First-principles data

Within v2-sregTM, Cs2NbOCl5 (space group I4mm) is found to have a theoretical widest gap in the density of states around EF of 2.210 eV and a theoretical highest occupied to lowest unoccupied eigenvalue gap of 2.210 eV.
Cu2SiS3 (space group Cmc21) was studied in HSE06, where its theoretical widest gap in the density of states around EF equals 2.496 eV and its theoretical highest occupied to lowest unoccupied eigenvalue gap equals 2.496 eV. In experiments on Cu2SiS3 (Cc), the band gap is 2.56 eV (powder).
Within RS-DDH, a selenium-for-iodine substitution (SeI) (3-fold site) in SrIn2I4 (space group C2/m) (1 of 20 replaced) is found to have a theoretical widest gap in the density of states around EF of 1.859 eV, a total magnetization of the cell of 1 Bohr magnetons and a maximum local spin moment of 0.153 Bohr magnetons.
A sulfur-for-chlorine substitution (SCl) (site 2 of 2) in RbYIn2Cl6 (space group R3) (1 of 24 replaced) was studied in DD-RSH-CAM (remark: doubtful), where its theoretical widest gap in the density of states around EF equals 2.324 eV.
Within r2SCAN, a tantalum-for-zirconium substitution (TaZr) (site 1 of 2) in Ba2Zr3O8 (space group C2/m) (1 of 6 replaced) is found to have a theoretical widest gap in the density of states around EF of 4.273 eV and a theoretical highest occupied to lowest unoccupied eigenvalue gap of 0.000 eV.
Within HSE06+D3(BJ), a carbon-for-selenium substitution (CSe) (site 1 of 3) in hafnium triselenide (space group P21/m) (1 of 24 replaced) is found to have a theoretical widest gap in the density of states around EF of 0.770 eV and a theoretical highest occupied to lowest unoccupied eigenvalue gap of 0.770 eV. In the lab, undoped HfSe3 (ZrSe3 type, P21/m) shows an optical gap of 1.02 eV (diffuse reflectance spectroscopy).
Within B3LYP, a neutral aluminum vacancy defect (VAl) in Sc3InAl2N6 (space group P2/m) (24-site supercell) (remark: doubtful: the cell, or its vacuum, may be too small for this result) is found to have a theoretical widest gap in the density of states around EF of 1.274 eV, a total magnetization of the cell of 1 Bohr magnetons and a maximum local spin moment of 0.291 Bohr magnetons.
Mg5CuO6 (space group C2/m) was studied in HISS (remark: doubtful), where its theoretical widest gap in the density of states around EF equals 4.529 eV.
A tantalum-for-magnesium substitution (TaMg) in CaTi2O4-type magnesium aluminate (1 of 10 replaced) was studied in HSE06, where its theoretical widest gap in the density of states around EF equals 4.851 eV, its theoretical highest occupied to lowest unoccupied eigenvalue gap equals 1.776 eV, its total magnetization of the cell equals 1 Bohr magnetons and its maximum local spin moment equals 0.532 Bohr magnetons.
Ba substituting for K in KTaO3 (space group C2/c) (1 in 8) was studied in DD-r2SCANH, where its theoretical widest gap in the density of states around EF equals 3.803 eV, its theoretical highest occupied to lowest unoccupied eigenvalue gap equals 3.013 eV, its total magnetization of the cell equals 1 Bohr magnetons and its maximum local spin moment equals 0.230 Bohr magnetons. Experimentally, undoped KTaO3 (Pm-3m) has a band gap of 3.6 eV (powder, diffuse reflectance absorption spectroscopy).
An arsenic-for-tellurium substitution (AsTe) (next to 3 Sc) in Sc2GeSb2Te7 (space group P-3m1) (1 of 21 replaced) was studied in HSE06, where its theoretical widest gap in the density of states around EF equals 0.681 eV and its theoretical highest occupied to lowest unoccupied eigenvalue gap equals 0.000 eV.
Within HSE06+D3(BJ), a neutral hafnium vacancy defect (VHf) (next to 2 S and 4 Se) in HfZrS2Se2 (space group P2/m) (24-site supercell) is found to have a theoretical widest gap in the density of states around EF of 1.196 eV and a theoretical highest occupied to lowest unoccupied eigenvalue gap of 1.196 eV.
Within HSE06, a neutral selenium antisite on the tellurium site (SeTe) in Al2TeSe4 (space group I4/m) (28-site supercell) is found to have a theoretical widest gap in the density of states around EF of 2.210 eV and a theoretical highest occupied to lowest unoccupied eigenvalue gap of 2.210 eV.
Within LDA, Ag3NbS4 (space group P-43m) is found to have a theoretical widest gap in the density of states around EF of 1.405 eV and a theoretical highest occupied to lowest unoccupied eigenvalue gap of 1.405 eV.
A neutral In-on-As antisite (site 7 of 7) in In2Al5As7 (space group Cm) (42-atom cell) was studied in r2SCAN+D4, where its theoretical widest gap in the density of states around EF equals 0.442 eV and its theoretical highest occupied to lowest unoccupied eigenvalue gap equals 0.226 eV.
Within r2SCAN+D4, NaAlSe2 (space group C2/m) is found to have a theoretical widest gap in the density of states around EF of 3.249 eV and a theoretical highest occupied to lowest unoccupied eigenvalue gap of 3.249 eV.
A neutral O vacancy (2-fold site) in NiC2O4 (space group P21/c) (28-atom cell) was studied in HSE06 (remark: not the ground state), where its theoretical widest gap in the density of states around EF equals 3.462 eV, its theoretical highest occupied to lowest unoccupied eigenvalue gap equals 3.462 eV, its total magnetization of the cell equals 8 Bohr magnetons and its maximum local spin moment equals 1.762 Bohr magnetons.
ferroelectric lithium tantalate was studied in HSE06, where its theoretical widest gap in the density of states around EF equals 5.407 eV and its theoretical highest occupied to lowest unoccupied eigenvalue gap equals 5.407 eV. Measurements on it find a band gap of 4.8 eV.
Within SCAN0, ZnPo (space group F-43m) is found to have a theoretical widest gap in the density of states around EF of 1.185 eV and a theoretical highest occupied to lowest unoccupied eigenvalue gap of 1.185 eV.
A neutral gallium vacancy defect (VGa) (site 2 of 2) in Mg3Ga2SnO8 (space group Cm) (28-site supercell) was studied in HSE06, where its theoretical widest gap in the density of states around EF equals 1.679 eV, its theoretical highest occupied to lowest unoccupied eigenvalue gap equals 1.537 eV, its total magnetization of the cell equals 3 Bohr magnetons and its maximum local spin moment equals 0.814 Bohr magnetons.
Within CAM-B3LYP, an arsenic-for-boron substitution (AsB) in hexagonal magnesium boron nitride (1 of 8 replaced) is found to have a theoretical widest gap in the density of states around EF of 5.066 eV and a theoretical highest occupied to lowest unoccupied eigenvalue gap of 5.066 eV.
A tellurium-for-aluminum substitution (TeAl) (site 3 of 3) in aluminum tetraoxycarbide (space group Cmc21) (1 of 24 replaced) was studied in DSH, where its theoretical widest gap in the density of states around EF equals 3.265 eV, its theoretical highest occupied to lowest unoccupied eigenvalue gap equals 3.265 eV, its total magnetization of the cell equals 1 Bohr magnetons and its maximum local spin moment equals 0.183 Bohr magnetons.
Within r2SCAN, HfZr2SnSe8 (space group P-3m1) is found to have a theoretical widest gap in the density of states around EF of 0.633 eV and a theoretical highest occupied to lowest unoccupied eigenvalue gap of 0.633 eV.
A neutral sulfur vacancy defect (VS) in spinel Sc2MnS4 (28-site supercell) was studied in B1WC (remark: not the ground state; doubtful: the moment doesn't fit the electron count, so bands are partly filled on this k-mesh), where its theoretical widest gap in the density of states around EF equals 1.487 eV, its theoretical highest occupied to lowest unoccupied eigenvalue gap equals 0.000 eV, its total magnetization of the cell equals 18.5 Bohr magnetons and its maximum local spin moment equals 4.398 Bohr magnetons.
N substituting for P in CdSiP2 (space group I-42d) (1 in 16) was studied in TASK, where its theoretical widest gap in the density of states around EF equals 1.888 eV and its theoretical highest occupied to lowest unoccupied eigenvalue gap equals 1.888 eV. As measured, undoped CdSiP2 (chalcopyrite, I-42d) has a band gap of 2.15 eV.
A neutral zinc vacancy defect (VZn) (site 3 of 4) in Mg2CdZn4O7 (space group R3m) (42-site supercell) was studied in HSE06, where its theoretical widest gap in the density of states around EF equals 1.302 eV, its theoretical highest occupied to lowest unoccupied eigenvalue gap equals 0.038 eV, its total magnetization of the cell equals 2 Bohr magnetons and its maximum local spin moment equals 0.438 Bohr magnetons.
Within SCAN0, a cobalt-for-zinc substitution (CoZn) in ilmenite-type zinc metastannate (space group R-3) (25% Co substitution) is found to have a theoretical widest gap in the density of states around EF of 3.946 eV, a theoretical highest occupied to lowest unoccupied eigenvalue gap of 3.946 eV, a total magnetization of the cell of 3 Bohr magnetons and a maximum local spin moment of 2.786 Bohr magnetons. In the lab, undoped ZnSnO3 (R-3) shows a band gap of 3.7 eV (powder, optical absorption).
Li2Cu2TeO6 (space group C2/m) was studied in HSE06, where its theoretical widest gap in the density of states around EF equals 3.877 eV, its theoretical highest occupied to lowest unoccupied eigenvalue gap equals 3.877 eV and its maximum local spin moment equals 0.738 Bohr magnetons.
Within RS-DDH, a tellurium-for-platinum substitution (TePt) in 1T-platinum disulfide (space group P-3m1) (1 of 9 replaced) is found to have a theoretical widest gap in the density of states around EF of 0.301 eV and a theoretical highest occupied to lowest unoccupied eigenvalue gap of 0.286 eV. Experiment gives undoped PtS2 (P-3m1) a band gap of 0.95 eV (layer-type structure).
As substituting for O in KZn2BO3Br2 (space group R32) (1 in 12) was studied in DD-RSH-CAM (remark: doubtful), where its theoretical widest gap in the density of states around EF equals 3.856 eV. Measurements on undoped KZn2BO3Br2 (R32) find an optical gap of 6.01 eV (UV absorption edge).
YTaN2O (space group Pmc21) was studied in HSE06, where its theoretical widest gap in the density of states around EF equals 3.594 eV and its theoretical highest occupied to lowest unoccupied eigenvalue gap equals 3.594 eV. As measured, YTaN2O (alloy, Pnma) has a band gap of 2.1 eV (diffuse reflectance).
Within SOGGA11-X, an iron-for-lithium substitution (FeLi) (site 1 of 3) in Li7TaO6 (space group R3) (1 of 28 replaced) (remark: doubtful) is found to have a theoretical widest gap in the density of states around EF of 3.236 eV.